At the r2SCAN+D3(BJ) level, Po3AsP (space group P2/c, No. 13) (2 + 2 superlattice) shows a crystal density of 8.256 g/cm^3, an average nearest-neighbour interatomic distance of 2.789 Å, a length of lattice vector a of 10.16 Å, a cell length b of 8.205 Å, a length of lattice vector c of 7.074 Å and a conventional-cell β of 91.52 °.
According to DFT (r2SCAN), Sc2Ag2Cu2InGa (space group P-4m2) (1 + 1 superlattice) has a crystal density of 7.592 g/cm^3, an average nearest-neighbour interatomic distance of 2.773 Å, a length of lattice vector a of 4.554 Å, a length of lattice vector c of 6.510 Å, an average distance between In and its 8 nearest neighbours of 2.851 Å and an average distance between Ga and its 8 nearest neighbours of 2.749 Å.
At the DFT (r2SCAN) level, K4Ge4As2SbP (space group Cm, No. 8) shows a crystal density of 3.711 g/cm^3, an average nearest-neighbour interatomic distance of 2.796 Å, a length of lattice vector a of 25.98 Å, a cell length b of 3.931 Å, a length of lattice vector c of 6.806 Å and a conventional-cell β of 105.1 °.
At the hybrid DFT (HSE06) level, AgGaSeS (space group Pmm2, No. 25) (1 + 1 superlattice) shows a crystal density of 5.135 g/cm^3, an average nearest-neighbour interatomic distance of 2.404 Å, a length of lattice vector a of 3.803 Å, a cell length b of 3.927 Å, a length of lattice vector c of 6.250 Å and an average distance between Se and its 4 nearest neighbours of 2.546 Å.
According to DFT (r2SCAN), Ta2Mo3W3 (space group Pmmn, No. 59) (2 + 2 superlattice) has a crystal density of 15.38 g/cm^3, an average nearest-neighbour interatomic distance of 2.757 Å, a length of lattice vector a of 4.513 Å, a cell length b of 6.375 Å, a length of lattice vector c of 9.018 Å and an average distance between Mo and its 8 nearest neighbours of 2.760 Å.
At the DFT (r2SCAN) level, TiRh4ZnCdAl (space group P4/mmm) (3 + 3 superlattice) shows a crystal density of 9.618 g/cm^3, an average nearest-neighbour interatomic distance of 2.638 Å, a length of lattice vector a of 4.307 Å, a length of lattice vector c of 18.55 Å, an average distance between Zn and its 8 nearest neighbours of 2.618 Å and an average distance between Cd and its 8 nearest neighbours of 2.684 Å.
At the DFT (r2SCAN) level, CsKAgF5 (space group Pmm2, No. 25) (2 + 2 superlattice) shows a crystal density of 3.875 g/cm^3, an average nearest-neighbour interatomic distance of 2.283 Å, a length of lattice vector a of 4.299 Å, a cell length b of 6.135 Å, a length of lattice vector c of 12.18 Å and an average distance between Cs and its 10 nearest neighbours of 3.128 Å.
At the DFT (r2SCAN) level, Ge2AsP (space group Aem2) (4 + 4 superlattice) shows a crystal density of 5.454 g/cm^3, an average nearest-neighbour interatomic distance of 2.438 Å, a length of lattice vector a of 20.43 Å, a cell length b of 5.124 Å, a length of lattice vector c of 5.842 Å and an average distance between P and its 5 nearest neighbours of 2.539 Å.
According to hybrid DFT (HSE06), Sr3Ca3SeTeS4 (space group P1) (1 + 1 superlattice) has a crystal density of 3.624 g/cm^3, an average nearest-neighbour interatomic distance of 2.901 Å, a length of lattice vector a of 7.374 Å, a cell length b of 7.390 Å, a length of lattice vector c of 7.392 Å and an average distance between Ca and its 6 nearest neighbours of 2.969 Å.
At the DFT (r2SCAN) level, La2Lu2SiGeO (space group P4/mmm) (2 + 2 superlattice) shows a crystal density of 7.607 g/cm^3, an average nearest-neighbour interatomic distance of 2.634 Å, a length of lattice vector a of 4.478 Å, a length of lattice vector c of 16.21 Å, an average distance between Ge and its 9 nearest neighbours of 3.161 Å and an average distance between Si and its 9 nearest neighbours of 3.149 Å.
According to DFT-PBEsol, FeRuNi2Au4 (space group P4mm, No. 99) (1 + 1 superlattice) has a crystal density of 15.49 g/cm^3, an average nearest-neighbour interatomic distance of 2.580 Å, a length of lattice vector a of 2.741 Å, a length of lattice vector c of 15.16 Å, an average distance between Fe and its 12 nearest neighbours of 2.626 Å and an average distance between Ru and its 12 nearest neighbours of 2.685 Å.
At the DFT (r2SCAN) level, GeScBiS2Te2 (space group Pmm2, No. 25) (2 + 2 superlattice) shows a crystal density of 5.236 g/cm^3, an average nearest-neighbour interatomic distance of 2.601 Å, a length of lattice vector a of 5.548 Å, a cell length b of 6.004 Å, a length of lattice vector c of 12.30 Å and an average distance between Sc and its 6 nearest neighbours of 2.830 Å.
At the DFT (r2SCAN) level, Zr8TeSe2S (space group P2/m, No. 10) (2 + 2 superlattice) shows a crystal density of 6.524 g/cm^3, an average nearest-neighbour interatomic distance of 2.769 Å, a length of lattice vector a of 6.102 Å, a cell length b of 3.521 Å, a length of lattice vector c of 24.81 Å and a conventional-cell β of 90.00 °.
At the DFT (r2SCAN) level, TaWCo8Cu2 (space group P-4m2) (2 + 2 superlattice) shows a crystal density of 11.21 g/cm^3, an average nearest-neighbour interatomic distance of 2.446 Å, a length of lattice vector a of 4.655 Å, a length of lattice vector c of 13.17 Å, an average distance between Ta and its 16 nearest neighbours of 2.770 Å and an average distance between W and its 16 nearest neighbours of 2.750 Å.
According to DFT (r2SCAN), V4PdIn (space group Cmmm, No. 65) has a crystal density of 7.969 g/cm^3, an average nearest-neighbour interatomic distance of 2.559 Å, a length of lattice vector a of 3.170 Å, a cell length b of 13.17 Å, a length of lattice vector c of 4.243 Å and an average distance between V and its 14 nearest neighbours of 2.830 Å.
At the DFT (r2SCAN) level, BaSrCaIn2Sb4 (space group P2_1/m, No. 11) (2 + 2 superlattice) shows a crystal density of 5.407 g/cm^3, an average nearest-neighbour interatomic distance of 3.043 Å, a length of lattice vector a of 7.968 Å, a cell length b of 4.720 Å, a length of lattice vector c of 16.22 Å and a conventional-cell β of 98.61 °.
At the DFT (r2SCAN) level, LaLuV2O8 (space group I-4m2, No. 119) (1 + 1 superlattice) shows a crystal density of 5.375 g/cm^3, an average nearest-neighbour interatomic distance of 1.823 Å, a length of lattice vector a of 7.251 Å, a length of lattice vector c of 6.389 Å, an average distance between La and its 8 nearest neighbours of 2.467 Å and an average distance between Lu and its 8 nearest neighbours of 2.375 Å.
At the DFT (r2SCAN) level, PdSn4 (space group Ccce, No. 68) shows a crystal density of 7.979 g/cm^3, an average nearest-neighbour interatomic distance of 2.805 Å, a length of lattice vector a of 6.466 Å, a cell length b of 11.61 Å, a length of lattice vector c of 6.447 Å and an average distance between Pd and its 8 nearest neighbours of 2.807 Å. Experiment gives PdSn4 (Ccce) a = 6.442, b = 11.445, c = 6.389 Å (on the paper's own axes).
At the DFT-PBEsol level, Hf4Fe3Ir (space group P4/mmm, No. 123) shows a crystal density of 14.47 g/cm^3, an average nearest-neighbour interatomic distance of 2.693 Å, a length of lattice vector a of 3.131 Å, a length of lattice vector c of 12.56 Å and an average distance between Hf and its 13 nearest neighbours of 2.868 Å.
At the DFT (r2SCAN) level, ZrScAl (space group P3m1, No. 156) (2 + 2 superlattice) shows a crystal density of 4.332 g/cm^3, an average nearest-neighbour interatomic distance of 2.862 Å, a length of lattice vector a of 4.894 Å, a length of lattice vector c of 6.030 Å, an average distance between Sc and its 11 nearest neighbours of 3.121 Å and an average distance between Zr and its 11 nearest neighbours of 3.105 Å.
At the DFT (r2SCAN) level, Mg4RhNi2Ag (space group R-3m, No. 166) shows a crystal density of 5.911 g/cm^3, an average nearest-neighbour interatomic distance of 2.630 Å, a length of lattice vector a of 4.385 Å, a length of lattice vector c of 21.53 Å and an average distance between Ni and its 14 nearest neighbours of 2.866 Å.
At the hybrid DFT (HSE06) level, Mg2Zn2SSe3 (space group Fmm2) (3 + 3 superlattice) shows a crystal density of 3.919 g/cm^3, an average nearest-neighbour interatomic distance of 2.447 Å, a length of lattice vector a of 8.107 Å, a cell length b of 8.118 Å, a length of lattice vector c of 34.64 Å and an average distance between Zn and its 4 nearest neighbours of 2.452 Å.
At the DFT (r2SCAN) level, SiSe2 (space group I-42d) shows a crystal density of 3.894 g/cm^3, an average nearest-neighbour interatomic distance of 2.289 Å, a length of lattice vector a of 5.888 Å, a length of lattice vector c of 9.151 Å and an average distance between Si and its 4 nearest neighbours of 2.289 Å. In the lab, SiSe2 (phase not stated) shows a density of 3.665 g/cm³.
At the hybrid DFT (HSE06) level, K2AlInSb2 (space group Cm) (1 + 1 superlattice) shows a crystal density of 3.689 g/cm^3, an average nearest-neighbour interatomic distance of 2.980 Å, a length of lattice vector a of 11.39 Å, a cell length b of 4.535 Å, a length of lattice vector c of 8.200 Å and a conventional-cell β of 99.72 °.